Compound, Symmetry, System, measured, Theory, Remark, Result
α-Tl, -, -, "a = 3.456, c = 5.531 Å (alpha, hcp, 293 K)", revTPSS, -, lattice constant a 3.463 Å; lattice constant c 5.514 Å
rhombohedral Bi2MnTe4, "R-3m, No. 166", -, -, r2SCAN+D3, D3 may have made this false; without LO-TO splitting, highest-frequency Γ mode without LO–TO splitting 158 cm-1
rocksalt LaS, -, -, formation enthalpy = -109 kcal/mol (298 K), BLYP, -, enthalpy of formation -2.19 eV per atom
delafossite CuCrO2, -, -, "formation enthalpy = -670.8 kJ/mol (delafossite 3R, powder, 298 K, third-law analysis of literature emf data with measured heat capacity)", HSE06+D3, -, enthalpy of formation -1.69 eV per atom
monoclinic Na2B8O13, "P2_1/c, No. 14", -, -, r2SCAN+D4, -, "computed smallest direct band-gap energy Eg,dir 6.24 eV"
monoclinic W18O49, "P2/m, No. 10", -, "formation enthalpy = -13800 kJ/mol, or -2.13 eV/atom (monoclinic)", vdW-DF3-opt2, -, enthalpy of formation -2.31 eV per atom
monoclinic MoF5, "C2/m, No. 12", -, -, BEEF-vdW, -, total magnetic moment per atom 0.00 μB/atom
orthorhombic Ga2Sn2S5, "Pna2_1, No. 33", -, -, HSE, -, "computed smallest direct band-gap energy Eg,dir 2.46 eV"
α-quartz GeO2, "P3_121, No. 152", -, "formation enthalpy = -550 kJ/mol (298 K, thermochemical tables)", rev-vdW-DF2, -, enthalpy of formation -1.69 eV per atom
hexagonal Laves phase ZrAl2, -, -, formation enthalpy = -40.8 kcal/mol (298 K), r2SCAN0, -, enthalpy of formation -0.67 eV per atom
tetragonal VMoO5, "P4/n, No. 85", -, "optical gap = 0.9 eV (direct allowed extrapolation, lower of two edges, photoacoustic spectroscopy)", r2SCAN0, -, "computed smallest direct band-gap energy Eg,dir 4.62 eV"
galena (PbS), "Fm-3m, No. 225", -, a = 5.91 Å (cubic), r²SCAN, -, lattice constant a 5.974 Å
orthorhombic BaEr2ZnO5, "Pnma, No. 62", -, -, r2SCAN+D3, -, enthalpy of formation -3.27 eV per atom
tiemannite (HgSe), -, -, band gap = 0.0 eV (zero-gap material), BLYP, -, computed bandgap energy 0.00 eV
Zn2SiO4, R-3, -, volume = 12.52 Å³/atom (diffraction), AM05, -, cell volume per atom 12.5 Å³/atom
CaNb2O6, Pbcn, on the r2SCAN structure, -, "G0W0 from r2SCAN, plus r2SCAN's shift by spin-orbit coupling", -, "computed smallest direct band-gap energy Eg,dir 5.89 eV"
A15 Nb3Au, -, -, a = 5.21 Å (A15), optB86b-vdW, -, lattice constant a 5.204 Å
alpha-GeS, -, -, "a = 10.481, b = 3.646, c = 4.299 Å (diffraction, on the paper's own axes)", SCAN, -, lattice constant a 10.701 Å; b 3.610 Å; lattice constant c 4.493 Å
bcc W, -, -, "a = 3.165 Å (α, bcc, 298 K)", optB86b-vdW, -, lattice constant a 3.166 Å
Cu2NiSn, Fm-3m, -, "Cu2NiSn (alloy, Fm-3m): formation enthalpy = -56.39 kJ/mol (298 K, tin solution drop calorimetry)", HSE, -, enthalpy of formation 0.01 eV per atom
stibnite Sb2S3, -, -, -, vdW-DF3-opt2, without LO-TO splitting, highest-frequency Γ mode without LO–TO splitting 319 cm-1
β-Bi2Mo2O9, -, -, -, revPBE+D3, D3 may have made this false, highest vibrational frequency at Γ including longitudinal-transverse optical splitting 903 cm-1
tetragonal Zn3As2, "P4_2/nmc, No. 137", -, volume = 20.33 Å³/atom (diffraction), HSE, -, cell volume per atom 20.8 Å³/atom
cubic YB6, "Pm-3m, No. 221", -, a = 4.1 Å (cubic), r2SCAN+D3, -, lattice constant a 4.075 Å
β-FeSi2, -, -, "formation enthalpy = -81.17 kJ/mol, or -0.28042 eV/atom", r2SCAN+D4, -, enthalpy of formation -0.33 eV per atom
orthorhombic PbVO3Cl, "Pnma, No. 62", -, -, r2SCAN+D3, -, cell volume per atom 15.7 Å³/atom
TiOBr, Pmmn, -, -, r2SCAN+D3, in its own antiferromagnetic order, total magnetic moment per atom 0.00 μB/atom
BaZnF4, Cmc21, -, -, r2SCAN+rVV10, -, cohesion energy 4.69 eV per atom
hexagonal Y5Pb3, "P6_3/mcm, No. 193", -, -, B3LYP, -, total magnetic moment per atom 0.00 μB/atom
trirutile NiTa2O6, -, -, "ordered moment = 1.93 μB (for Ni, at 2 K, by neutron diffraction, on a powder)", HSE06+D3, D3 may have made this false, Ni spin magnetic moment ms 1.72 μB
dwornikite (NiSO4·H2O), -, -, -, r2SCAN+rVV10, in its own antiferromagnetic order, total magnetic moment per atom 0.00 μB/atom
orthorhombic KV4O10, "Cmcm, No. 63", -, volume = 13.26 Å³/atom (diffraction), HSE, -, cell volume per atom 13.4 Å³/atom